Computed values

## Hg2OS [Cm]
MACE-MPA-0 (machine-learned potential) results
V/N: 22.2 Å^3/atom

## LiCaYF6 [P3]
PET-MAD-S 1.6 (machine-learned potential) results
V/N: 11.4 Å^3/atom

## Al3PAsSb [P3m1]
PBEsol results
V/N: 24.0 Å^3/atom

## tetragonal lutetium scandium vanadium oxide LuScV₂O₈ [I4̄]
HSE06 results
V/N: 10.9 Å^3/atom

## orthorhombic HCdOF [Pnma]
SevenNet-l3i5 (machine-learned potential) results
V/N: 12.8 Å^3/atom

## pseudocubic Si3P4 [P-43m], +0.75% biaxial strain in the (110) plane
MACE-MPA-0+D3(BJ) (machine-learned potential) results
V/N: 18.3 Å^3/atom

## trigonal InGeSbTe₃ [P3m1]
SevenNet-0 (machine-learned potential) results
V/N: 31.6 Å^3/atom

## cubic ordered MgTe₀.₂₅Se₀.₇₅ [Pm3̄m], under biaxial strain of +2% in the (111) plane
HISS results
V/N: 22.5 Å^3/atom

## WRuNi2 [P4/mmm]
LAK results
V/N: 13.0 Å^3/atom

## rhombohedral sodium magnesium antimonide NaMg₄Sb₃ [R3̄m]
PBEsol results
V/N: 27.8 Å^3/atom

## β-vanadium pentoxide
CHGNet 0.3.0+D3(BJ) (machine-learned potential) results
V/N: 11.2 Å^3/atom
lab value: V2O5 (Pmmn): volume 12.80 Å³/atom (292 K, diffraction)

## tetragonal ordered Al₀.₅Ga₀.₅P [P4̄m2], 3:3 superlattice
OFR2 results
V/N: 20.2 Å^3/atom

## hexagonal Ag-Al compound Ag₂Al [P6̄2m]
r2SCAN-L results
V/N: 16.7 Å^3/atom

## WC-type niobium nitride [P6̄m2], -2% axial strain in the [112̄0] direction
r2SCAN+D3(BJ) results
V/N: 10.6 Å^3/atom
lab value: unstrained NbN (P-6m2): volume 10.44 Å³/atom (diffraction)

## rhombohedral sodium bismuth tantalum oxide NaBi₂TaO₆ [R3], under biaxial strain of +1.5% in the (101̄0) plane
PBEsol results
V/N: 14.5 Å^3/atom

## SrSe2 [C2/m]
optPBE-vdW results
V/N: 28.8 Å^3/atom